formula & symmetry & case & observed & functional & volume [A^3/atom] \\
\hline
cubic Li₇Zn₅Ge₃ & P-43m, No. 215 & - & - & r²SCAN & 15 \\
ZnF2 & Pnma & no spin & ZnF2 (P42/mnm): volume 11.56 Å³/atom (diffraction) & r²SCAN & 12 \\
NaSnS2 & R-3m & - & - & r²SCAN & 22 \\
tetragonal KCl₄ & I4₁/amd, No. 141 & - & - & r2SCAN+rVV10 & 29 \\